compound & symmetry & case & functional & remark & result & expt. \\
\hline
Sb2 Se1 Te2 & R3m, #160 & freestanding sheet, 2 layers & HSE06@PBE & - & calculated bandgap energy 0.6 eV & bulk Sb2 Se1 Te2 (alloy, R-3m): band gap 0.38 eV (4.2 K, infrared transmission) \\
As5 Ga3 In3 Sb1 & Cm, #8 & - & DFT-PBE & - & calculated occupied-unoccupied gap 0.000 eV & - \\
W2S3Se & C2/m & sheet, 2 layers & PBE0@PBE & - & calculated minimum direct energy gap 2.761 eV & - \\
Au2SnS3 & Cc & neutral S-on-Au antisite (site 1 of 2), 36-atom cell, from the pure elements & DFT-PBE & - & E_form 1.4 eV & - \\
L12 MnPt3 & - & (111) face, 8.9 Å film & revPBE & - & spin polarisation in the vicinity of the Fermi level 1.57 %; maximum local spin moment 3.977 Bohr magnetons & - \\
diamond (C) & - & (111) face, 12.3 Å film, hydrogen-capped & DFT-PBE & doubtful & calculated bandgap energy 4.4 eV & bulk C (diamond, Fd-3m): band gap 5.4 eV (300 K) \\
C54 TiGe2 & Fddd & (100) surface, 5.1 Å film & PET-OMat-S (machine-learned potential) & - & surface energy σ 0.9 J/m2 & - \\
S1 Se3 Zr2 & Cm, #8 & freestanding sheet, 1 layer & PBE+D3(BJ) & - & energy of cleavage 0.4 J/m2 & - \\
theta-TaN & P-6m2, #187 & - & DFT-PBEsol & - & E_form -1.4 eV atom⁻¹ & TaN (phase not stated): formation enthalpy -59 kcal/mol (298 K) \\
Ga1 In1 O3 & R3c, #161 & - & DFT-PBEsol & - & average volume per atom 11 Å³ per atom & Ga1 In1 O3 (P63/mmc): volume 11.42 Å³/atom (diffraction) \\
paraguanajuatite (Bi2Se3) & - & freestanding sheet, 1 layer & HSE06@PBE & - & calculated minimum direct energy gap 1.764 eV & Bi2Se3 (tetradymite-type layered, R-3m): optical gap 0.58 eV (few layers, film, 4 layers, optical absorption) \\
Ag1 Al5 & C2/m, #12 & substitutional Cd on the Ag site, 1 in 6 & DFT-r2SCAN & - & a 14.78 Å; b lattice parameter 2.895 Å; c-axis length 4.826 Å; avg. dopant–NN distance (12 neighbors) 2.893 Å; relative change in volume per atom 0.894 % & - \\